| Compound | Symmetry | System | Theory | Remark | Result | experiment |
|---|---|---|---|---|---|---|
| CdO | P42/mmc | - | PET-OMat-S (machine-learned potential) | - | average volume per atom 16.8 A^3/atom | CdO (Fm-3m): volume 12.95 Å³/atom (diffraction) |
| CoNi3B2 | Fmm2 | (110) surface, 5.4 Å film | WC | - | net magnetic moment μ 0.14 μB per atom | - |
| Pd2Ni3 | - | film, in (100) orientation,, film thickness ~7 Å, {211}-oriented with respect to the parent cubic axes, Pt in place of the outermost Pd | PW91 | - | E_vac − E_F 5.33 eV | - |
| (001) InScO3 surface | No. 12 | slab thickness = 13.1 Å | DFT-PBEsol | - | ionization potential (IP) 6.50 eV | - |
| BN | No. 187 | ultrathin sheet, number of layers: 4 | HSE06@PBE | doubtful | ionization potential (IP) 6.68 eV | - |
| (11-20) wurtzite GaP surface | - | slab thickness = 9.6 Å | DFT-PBEsol | - | ionization potential (IP) 5.46 eV | GaP (F-43m): ionisation energy 6 eV (approximate) |
| 3R-MoSe2 | No. 160 | ultrathin sheet, number of layers: 4 | LDA+SOC | - | calculated min. direct gap 1.205 eV | bulk MoSe2 (P63/mmc): smallest direct gap 1.47 eV (single crystal, optical absorption) |
| (010) AlBN2 surface | No. 8 | slab thickness = 5.3 Å | DFT-PBEsol | - | electron affinity 3.13 eV | - |
| Cs2Li2BrCl3 | P-4m2 | - | GW (G₀W₀@PBEsol) | - | calculated band gap E_g 6.88 eV | - |
| HfPt2SeS4Te | Cm | - | r²SCAN+D3(BJ) | - | average volume per atom 21.9 A^3/atom | - |
| KLiTe | No. 129 | Li(Te)[0], biaxial ε_∥ = +1.5% on (001), 24 atoms/cell | PBEsol+D3 | - | total spin magnetic moment of the cell 1 Bohr magnetons; maximum atom-resolved spin moment 0.038 Bohr magnetons | - |
| (001) CoNiGeSi surface | No. 4 | slab thickness = 4.6 Å | DFT-PBE | - | E_vac − E_F 4.52 eV | - |
| CrSiTe3 | R-3 | sheet, 1 layer | DFT (LDA) | - | maximum atom-resolved spin moment 2.830 Bohr magnetons; directional harmonic mean hole mass ⟨1/m_h*⟩⁻¹ 0.289 mₑ | - |
| Ir2PtCoSi4 | No. 6 | - | DFT-PBEsol | - | average volume per atom 13.7 A^3/atom | - |
| (11-20) θ-TaN surface | No. 187 | slab thickness = 4.4 Å | DFT-r2SCAN | - | surface energy σ 3.51 J m-2 | - |
| AuCu2Sn | Ama2 | (100) surface, 8.9 Å film | SevenNet-l3i5 (machine-learned potential) | - | surface energy σ 0.74 J m-2 | - |